DFT results

According to r2SCAN, MnTe (P4_2/mnm) (remark: not the ground state) has a largest atomic spin magnetic moment of 4.632 Bohr magnetons. Experiment gives MnTe (NiAs type, P63/mmc) an ordered moment of 5 μB (for Mn).
At the r2SCAN+rVV10 level, AgNi2AlO4 (I-42m) (-1.2% biaxial strain in the (110) plane) shows a largest atomic spin magnetic moment of 1.636 Bohr magnetons, a strain-induced change in total energy of -52.00 meV per atom and a mean biaxial stress (tension positive) of 2.994 GPa.
According to TASK, gamma-Ni2SiO4 (+3% biaxial strain in the (111) plane) has a largest atomic spin magnetic moment of 1.693 Bohr magnetons. When Ni2SiO4 (Pnma) is measured, the ordered moment is 2.08 μB (for Ni, the larger of two sites' moments, at 2 K, by neutron diffraction, on a powder).
According to HSE06, VFe3O6 (R3) (remark: not the ground state; doubtful) has a largest atomic spin magnetic moment of 4.217 Bohr magnetons.
At the PBEsol+U level, Sr2CrTaO6 (I4/m) (remark: not the ground state) shows a largest atomic spin magnetic moment of 2.754 Bohr magnetons.
According to WC, ErOF (R-3m) has a largest atomic spin magnetic moment of 2.869 Bohr magnetons.
According to r2SCAN+rVV10, Zn5NiO6 (C2/m) has a largest atomic spin magnetic moment of 1.658 Bohr magnetons.
At the HSE06 level, Cs2IrClBr5 (I4mm) shows a largest atomic spin magnetic moment of 0.667 Bohr magnetons.
According to r2SCAN, VGaF6 (R-3) (+1.5% biaxial strain in the (0001) plane) has a largest atomic spin magnetic moment of 1.656 Bohr magnetons, a strain-induced change in total energy of 0.702 meV per atom and a mean biaxial stress (tension positive) of 0.609 GPa.
At the Hartree-Fock level, FeC2N2S2 (P-1) shows a largest atomic spin magnetic moment of 1.822 Bohr magnetons. As measured, FeC2N2S2 (C2/m) has an ordered moment of 4.95 μB (for Fe, 10 K, neutron powder diffraction).
At the MVS level, FeNbO4 (Pnc2) (remark: not the ground state) shows a largest atomic spin magnetic moment of 4.170 Bohr magnetons.
According to PBEsol+SOC, NiSnF6 (R-3) has a largest atomic spin magnetic moment of 1.700 Bohr magnetons and a magnitude of the largest atomic orbital magnetic moment of 0.179 Bohr magnetons.
According to PBEsol, BaCo2F6 (P-31m) (+2.4% uniaxial strain along [11-20], other dimensions held) has a largest atomic spin magnetic moment of 2.631 Bohr magnetons, a strain-induced change in total energy of 2.252 meV per atom and a uniaxial stress (tension positive) of 1.963 GPa.
At the mTASK level, MgVO3 (Cmcm) (-0.8% biaxial strain in the (100) plane) shows a largest atomic spin magnetic moment of 1.140 Bohr magnetons.
According to MS-B86bl, R-phase BiFeO3 (+2% biaxial strain in the (10-10) plane) has a largest atomic spin magnetic moment of 3.911 Bohr magnetons. Experiment gives unstrained BiFeO3 (R3c) an ordered moment of 3.75 μB (for Fe).
According to HSE06, NbVF6 (I4/mmm) (+1% uniaxial strain along [110]) has a largest atomic spin magnetic moment of 2.406 Bohr magnetons, a strain-induced change in total energy of 1.105 meV per atom and a uniaxial stress (tension positive) of 2.089 GPa.
At the HSE06 level, CrRu2Si (R-3m) shows a largest atomic spin magnetic moment of 2.515 Bohr magnetons.
At the PBEsol level, Na2MnSnI6 (R3) shows a largest atomic spin magnetic moment of 4.448 Bohr magnetons.
At the rVV10 level, CaFe2I6 (C2/m) (on the lattice of PbFe2I6) (remark: doubtful: the cell isn't fully relaxed) shows a largest atomic spin magnetic moment of 3.475 Bohr magnetons.
According to LDA+U, Ce2O2S (P-3m1) has a largest atomic spin magnetic moment of 0.904 Bohr magnetons.
At the PBEsol level, NaCoO2 (P4/nmm) (remark: not the ground state) shows a largest atomic spin magnetic moment of 2.657 Bohr magnetons.
At the optB88-vdW+U level, Fr2MnI2Cl4 (I4/mmm) (-0.5% biaxial strain in the (001) plane) shows a largest atomic spin magnetic moment of 3.796 Bohr magnetons.
According to MS1, ScV3O4Cl4 (Fmm2) has a largest atomic spin magnetic moment of 1.869 Bohr magnetons.
At the PBEsol level, CaMnF6 (R-3) (-1.5% uniaxial strain along [0001]) shows a largest atomic spin magnetic moment of 2.477 Bohr magnetons, a strain-induced change in total energy of 0.352 meV per atom and a uniaxial stress (tension positive) of -0.360 GPa.
At the PBEsol+SOC level, Cs2NiPdCoS4 (C2/m) shows a largest atomic spin magnetic moment of 0.955 Bohr magnetons and a magnitude of the largest atomic orbital magnetic moment of 0.163 Bohr magnetons.
According to ωB97X, ilmenite-type MnNiO3 (-2% biaxial strain in the (0001) plane) has a largest atomic spin magnetic moment of 2.816 Bohr magnetons. Experiment gives unstrained MnNiO3 (R-3) an ordered moment of 2.2 μB (for Mn, neutron diffraction).
According to HISS, SrCuO6I (P312) (+1.5% uniaxial strain along [1-100], other dimensions held) has a largest atomic spin magnetic moment of 1.147 Bohr magnetons, a strain-induced change in total energy of 2.144 meV per atom and a uniaxial stress (tension positive) of 3.372 GPa.
According to M08-HX, FeAs2O (Pmc21) (-3.6% uniaxial strain along [100]) has a largest atomic spin magnetic moment of 3.656 Bohr magnetons.
According to r2SCAN, Mn2Ga2S5 (P-3m1) (remark: not the ground state) has a largest atomic spin magnetic moment of 4.336 Bohr magnetons.
At the PBEsol level, stannite Cu2CoGeSe4 (on the lattice of Cu2CoSnSe4) shows a largest atomic spin magnetic moment of 1.898 Bohr magnetons.
According to HSE06, Sc3VN4 (Cmmm) has a largest atomic spin magnetic moment of 1.619 Bohr magnetons.
According to r2SCAN, Cu2SnSiO6 (Pmm2) (remark: not the ground state; doubtful: it relaxed to a cell whose proportions differ from the given one's by over 8%) has a largest atomic spin magnetic moment of 0.705 Bohr magnetons.